First-principles data

## Cs3AuSe in P63/mmc
r²SCAN results
direction-averaged hole mass mh (harmonic mean): 3.072 m_0

## O₂Zr in Pca2₁, biaxial ε∥ = -1%, (001) plane
GW (G0W0 from PBE) results
calculated min. direct gap: 5.447 eV
measured: unstrained O2Zr (monoclinic, P21/c): smallest direct gap = 5.3 eV (electron energy loss spectroscopy)

## GaAlPAs in R3m, -1% biaxial strain in the (11-20) plane
GGA-PBEsol results
remark: doubtful
average high-frequency dielectric constant: 10.40
orientationally averaged refractive index in the long-wavelength limit: 3.225

## FeRu in R3̄m
MS2 results
remark: not the ground state; doubtful: it includes the strain energy of another functional's geometry
total energy with respect to the P4/nmm structure: 76.92 meV/atom

## MoTe₄W in Pmmn, uniaxial strain ε = -0.75% along [001]
GGA-PBE results
calculated band-gap energy: 0.78 eV

## Co₃Fe₂Pt in Cmmm, biaxial ε∥ = -1%, (001) plane
GGA-PBE results
D(E) averaged from about 0.2 eV below to about 0.2 eV above EF: 0.898 states/eV per atom
spin polarization near the Fermi level: -66.03 %
highest spin moment of any atom: 2.798 μ_B
ΔE vs. the undeformed cell: 1.502 meV/atom
average in-plane normal stress (+ tensile, − compressive): -1.647 GPa

## Cs2SnGeBr3Cl3 in Pmmm, -1.5% biaxial strain in the (001) plane
PET-OMAD-S+D3(BJ) (machine-learned potential) results
average volume per atom: 31.0 Å³/atom

## Fe4Co3Pt in Cmmm
MACE-MPA-0 (machine-learned potential) results
Voigt–Reuss–Hill shear modulus: 78.08 GPa
Hill Young's modulus EH: 208.3 GPa
νH: 0.334
polycrystalline longitudinal sound velocity: 5.594 km s⁻¹
speed of sound (shear waves, polycrystal): 2.792 km s⁻¹
Debye temperature from elastic constants: 403.6 K

## marcasite-type RuSb₂ in Pnnm
r2SCAN+rVV10 results
calculated min. direct gap: 0.619 eV
measured: smallest direct gap = 0.79 eV (orthorhombic marcasite-type, single crystal, along c, infrared reflectivity)

## Ag₅As in R32, biaxial ε∥ = +0.8%, (0001) plane
GGA-PBEsol results
εzz (z normal to the (0001) plane): -0.839 %

## InGaZnO4 in R3m, -1.5% uniaxial strain along [11-20]
GGA-PBEsol results
mean transverse normal strain: 0.527 %

## Ag2I3 in R-3c, at 8 GPa
GGA-PBE results
D(E) averaged from about 0.2 eV below to about 0.2 eV above EF: 0.805 states/eV per atom

## W2MoS6, sheet
HSE results
calculated min. direct gap: 2.476 eV

## AsCu₂F in P4̄m2
revPBE results
average volume per atom: 16.4 Å³/atom

## ReO3-type O₃W, biaxial ε∥ = -0.75%, (110) plane
rVV10 results
remark: doubtful
average electron effective mass: 0.25 m_0
measured: unstrained O3W (P21/c): electron mass = 0.9 m_e (298 K, approximate value)

## C₂SiTi₂V in P6₃mc
GGA-PBE results
E_f: -0.78 eV/atom

## gamma-AlTi in P4/mmm
LDA results
E_f: -0.45 eV/atom
measured: formation enthalpy = -72.7 kJ/mol

## VS2 in Pa-3
AM05 results
D(E) averaged from about 0.4 eV below to about 0.4 eV above EF: 0.906 states/eV per atom
spin polarization near the Fermi level: 53.65 %
highest spin moment of any atom: 1.524 μ_B

## Ga7BAs8 in Pm
GFN1-xTB (tight binding) results
remark: without LO-TO splitting
highest Γ-point phonon frequency: 491 cm⁻¹

## AlIn₂N₆Sc₃ in P31m, in the Ga₃AlIn₂N₆ lattice
GGA-PBEsol results
lowest optical phonon frequency at Γ (imaginary shown as negative): 107.8 cm⁻¹
average high-frequency dielectric constant: 6.350
orientationally averaged refractive index in the long-wavelength limit: 2.520
refractive index difference ne − no: 0.034

## Cu2AuAl in F-43m
GGA-PBEsol results
D(E) averaged from about 0.2 eV below to about 0.2 eV above EF: 0.262 states/eV per atom
mean magnitude of the group velocity on the Fermi surface: 12.24 10⁵ m/s

## HfO₄Zr in P2₁/m
MACE-MPA-0 (machine-learned potential) results
E_f: -3.61 eV/atom

## Co₇Ge₆Ti₄ in Im3̄m, shear strain of +4.5% between the [110] and [001] directions
MACE-MPA-0 (machine-learned potential) results
ΔE vs. the undeformed cell: 8.433 meV/atom
stress in shear: 4.522 GPa

## Al₂CoNi in P2₁, uniaxial strain ε = -3% along [100]
r²SCAN results
D(E) averaged from about 0.2 eV below to about 0.2 eV above EF: 0.712 states/eV per atom
ΔE vs. the undeformed cell: 8.460 meV/atom
longitudinal stress in uniaxial tension (+) or compression (−): -7.692 GPa

## Ni3PdSi4 in Pm, -1.2% uniaxial strain along [010]
MACE-MPA-0 (machine-learned potential) results
average volume per atom: 12.7 Å³/atom

## HfO₈Ti₂Zr in Cmm2, uniaxial strain ε = -1% along [100]
PET-MAD-S 1.6 (machine-learned potential) results
ΔE vs. the undeformed cell: 1.451 meV/atom
longitudinal stress in uniaxial tension (+) or compression (−): -4.078 GPa

## InNa3O2 in Pmmm
r²SCAN results
crystal density: 3.508 g/cc
nearest-neighbor distance averaged over all atoms: 2.252 angstrom
unit cell dimension a: 3.366 angstrom
lattice parameter b: 4.406 angstrom
unit cell dimension c: 6.887 angstrom
mean distance between the sodium site and the 2 closest atoms: 2.300 angstrom

## WTi3Si4 in Pm, +0.5% uniaxial strain along [100]
GGA-PBEsol results
D(E) averaged from about 0.2 eV below to about 0.2 eV above EF: 0.562 states/eV per atom
ΔE vs. the undeformed cell: 0.291 meV/atom
longitudinal stress in uniaxial tension (+) or compression (−): 1.417 GPa

## NbW2S5Se, sheet, +3% uniaxial strain along a shortest lattice vector, other dimensions held
rev-vdW-DF2 results
remark: doubtful
work function Φ: 5.87 eV

## ZrSSe, sheet, +0.8% biaxial strain in its plane
GGA-PBEsol results
average electron effective mass: 0.42 m_0

## Ge₂O₆PbSr in P4/mmm, in the BaSrGe₂O₆ lattice
SevenNet-0 (machine-learned potential) results
C44: 107.4 GPa

## CHfNZr in R3m
SevenNet-0 (machine-learned potential) results
average volume per atom: 12.5 Å³/atom